First-principles data

Formula & Space group & System & Functional & Volume [Å³/atom] & experimental value \\
\hline
C54 TiSi2 & Fddd & at 4.5 GPa & DFT (PBE) & 13.7 & TiSi2 (Fddd) at ambient pressure: volume 14.14 Å³/atom (diffraction) \\
MgLa$_{4}$HgSe$_{8}$ & I$\bar{4}$ & - & PET-MAD-S 1.6 (machine-learned potential) & 26.5 & - \\